Simulation summary

Task: estimate the SevenNet-0 (machine-learned potential) result for B2NSb [P3m1] (-1% biaxial strain in the (0001) plane) (remark: doubtful: it relaxed to a cell whose proportions differ from the given one's by over 8%).
Answer: V/N 11.2 Å³ per atom

Q: What does MACE-MPA-0+D3(BJ) (machine-learned potential) give for Al5InSb6 [P31m] (+2.4% biaxial strain in the (10-10) plane)?
A: The V/N is 30.6 Å³ per atom.

Task: estimate the DFT-LDA result for WSeO6 [P6/mmm] (remark: doubtful).
Answer: density of states N(E) averaged over approximately E_F ± 0.4 eV 0.220 states/eV per atom

In the lab, Ge (Fd-3m) shows a volume of 22.64 Å³/atom (298 K, diffraction).
Task: estimate the GGA-PBEsol result for R8 Ge.
Answer: V/N 20.5 Å³ per atom

Q: What does r2SCAN+D3(BJ) give for demicheleite-(Br) (BiSBr) [Pnma] (+3.6% uniaxial strain along [010])?
A: The effective mass of electrons is 0.45 m₀.

Q: What does MACE-MPA-0 (machine-learned potential) give for Cu2SiO4 [I4_1/amd] (-0.75% uniaxial strain along [001]) (remark: doubtful: it relaxed to a cell whose proportions differ from the given one's by over 8%)?
A: The V/N is 11.6 Å³ per atom.

Task: estimate the GGA-PBEsol result for PdIrMn2 [C2/m].
Answer: density of states N(E) averaged over approximately E_F ± 0.4 eV 0.995 states/eV per atom and largest on-site spin moment 3.006 μ_B

Q: What does PET-OMat-S (machine-learned potential) give for MoZrTi2C4 [C2/m] (+0.75% biaxial strain in the (001) plane)?
A: The V/N is 11.0 Å³ per atom.